Calculated properties

In$_5$TaTi$_6$ (Cmmm, no. 65), (010) surface plane, 13.1 Å thick film by HSE (remark: doubtful: it includes the strain energy of another functional's geometry) => surface energy γ 1.39 J/m2
Al$_2$Cu$_2$S$_3$Se (C2, no. 5), manganese dopant on a copper site, 1 in every 8 substituted by r2SCAN+rVV10 (remark: doubtful: the moment doesn't fit the electron count, so bands are partly filled on this k-mesh) => net spin magnetisation per cell 4.139 Bohr magnetons, maximum site-projected spin moment 3.774 Bohr magnetons
PrKS$_2$ (R-3m, no. 166), bismuth dopant on a praseodymium site, 1 in every 7 substituted by HSE => net spin magnetisation per cell 12 Bohr magnetons, maximum site-projected spin moment 1.905 Bohr magnetons
Ir$_2$Fe (P2$_1$/m, no. 11) by GGA-PBEsol => unit cell dimension a 3.696 angstrom, b-axis length 3.776 angstrom, unit-cell parameter c 5.927 angstrom
Ag$_2$Ca$_3$Ge$_4$ (C2/m, no. 12), (010) surface plane, 8.7 Å thick film by LDA => density of states within about 0.2 eV of the Fermi energy 0.492 states/eV per atom
Y2RhAl8 (P4/mmm), Zn substituting for Al (site 3 of 3), 3.12% Zn by rev-vdW-DF2 => density of states within about 0.4 eV of the Fermi energy 0.298 states/eV per atom
TaWN (P31m), neutral N vacancy (site 2 of 2), 27-atom cell by LAK => density of states within about 0.4 eV of the Fermi energy 0.476 states/eV per atom
PtTi$_6$Te$_2$ (P-62m, no. 189) by GGA-PBEsol (remark: without LO-TO splitting) => top zone-centre optical mode 308 cm^-1
Ga$_5$In$_2$Sb$_7$ (Cm, no. 8) by PET-OMat-S (machine-learned potential) => bulk elastic modulus 40 GPa
NbTiHf$_2$Si$_8$ (C222, no. 21), neutral antisite hafnium on the silicon sublattice (next to 3 Hf, 1 Nb, 9 Si and 1 Ti), 36-atom supercell, elemental reference states by PET-OMat-S (machine-learned potential) => energy of formation 0.93 eV
Sn$_2$Ag$_2$Mg$_2$Sr (R-3m, no. 166) by optB88-vdW => density of states within about 0.4 eV of the Fermi energy 0.247 states/eV per atom
Cu2Zn3HgB2Se8 (C2) by WC (remark: doubtful: it includes the strain energy of another functional's geometry) => mixing energy relative to CuHg$_2$BSe$_4$ and CuZn$_2$BSe$_4$ in the I-4 structure 0.587 meV atom⁻¹
Co$_7$V (P-6m2, no. 187), neutral antisite vanadium on the cobalt sublattice (site 2 of 3), in the vanadium-rich limit, using a cell of 24 atoms by SOGGA (remark: doubtful: it includes the strain energy of another functional's geometry) => energy of formation -0.10 eV
In$_2$ZnPd$_8$, (110) slab, approximately 12 Å thick, indexed in the unit cell of the ordered structure by GGA-PBEsol => density of states within about 0.2 eV of the Fermi energy 0.459 states/eV per atom
Sc6PdSi2 (P-62m), (10-10) surface, 18.9 Å film by MS1 (remark: doubtful: it includes the strain energy of another functional's geometry) => surface energy γ 1.22 J/m2
Al$_3$B$_5$P$_5$As$_3$ (P3m1, no. 156), titanium dopant on an aluminum site (site 2 of 3), 1 in every 9 substituted by r²SCAN => substitution energy E$_{sub}$ 0.77 eV
Y3AlN (Cmcm), (110) surface, 13.6 Å film by GGA-PBEsol => surface energy γ 1.26 J/m2
MnNb$_2$Ta$_2$ (I4/mmm, no. 139) by r2SCAN+rVV10 => density of states within about 0.2 eV of the Fermi energy 0.772 states/eV per atom
CuY$_2$Te (P2$_1$/m, no. 11) by GGA-PBEsol => density of states within about 0.4 eV of the Fermi energy 0.721 states/eV per atom
tetragonal zircon BiVO4 (I41/amd), Pt substituting for V, 1 in 6 by DD-RSH-CAM => theoretical electronic gap between occupied and empty levels 1.685 eV, net spin magnetisation per cell 1 Bohr magnetons, maximum site-projected spin moment 0.286 Bohr magnetons
GaZn$_3$AgS$_5$ (P1, no. 1), boron dopant on a zinc site (site 1 of 6), 1 in every 12 substituted by GGA-PBEsol (remark: doubtful: the moment doesn't fit the electron count, so bands are partly filled on this k-mesh) => net spin magnetisation per cell 0.889 Bohr magnetons, maximum site-projected spin moment 0.190 Bohr magnetons
Sn$_3$Sc$_5$ (P6$_3$/mcm, no. 193), neutral hydrogen at an interstitial site, 32 atoms per supercell by LDA => density of states within about 0.4 eV of the Fermi energy 0.753 states/eV per atom
VMg$_6$CaO$_8$ (P4/mmm, no. 123), neutral magnesium-site vacancy (site 3 of 3), 32 atoms per supercell by r2SCAN-L => net spin magnetisation per cell 4 Bohr magnetons, maximum site-projected spin moment 1.806 Bohr magnetons
MnSbTe (P2$_1$/c, no. 14), (001) surface plane, 5.9 Å thick film by WC => net magnetization 0.83 μB/atom
chalcopyrite MgSiP$_2$, calcium dopant on a magnesium site, 1 in every 10 substituted by HSE => theoretical max. energy gap near E$_F$ 1.995 eV, theoretical electronic gap between occupied and empty levels 1.995 eV [expt.: undoped MgSiP2 (I-42d): band gap = 2.2 eV]
TiZr$_2$HfSe$_8$ (P3m1, no. 156), tellurium dopant on a selenium site (site 7 of 8), 1 in every 32 substituted by HSE06+D3(BJ) => substitution energy E$_{sub}$ 0.95 eV
PtCuF$_6$ (P-1, no. 2), chromium dopant on a platinum site, 1 in every 6 substituted by HSE => theoretical electronic gap between occupied and empty levels 2.468 eV, net spin magnetisation per cell 8 Bohr magnetons, maximum site-projected spin moment 1.724 Bohr magnetons
ZrHfSeTe$_3$ (Cm, no. 8) by rVV10 => density of states within about 0.4 eV of the Fermi energy 0.273 states/eV per atom
α-Ta$_2$C (P-3m1, no. 164), zinc dopant on a tantalum site, 1 in every 18 substituted by GGA-PBEsol => density of states within about 0.4 eV of the Fermi energy 0.347 states/eV per atom
WV$_4$Ti (F-43m, no. 216), chromium dopant on a tungsten site, 1 in every 4 substituted by GGA-PBEsol => density of states within about 0.4 eV of the Fermi energy 1.365 states/eV per atom
ReVMo$_2$Te$_8$ (Imm2, no. 44), neutral tellurium-site vacancy (site 4 of 4), 24 atoms per supercell by r2SCAN+rVV10 (remark: doubtful: the moment doesn't fit the electron count, so bands are partly filled on this k-mesh) => net spin magnetisation per cell 1.5 Bohr magnetons, maximum site-projected spin moment 1.712 Bohr magnetons
Cu$_2$BaP$_4$ (Fddd, no. 70), (010) surface plane, 12.6 Å thick film by N12 => theoretical band gap E$_g$ 0.00 eV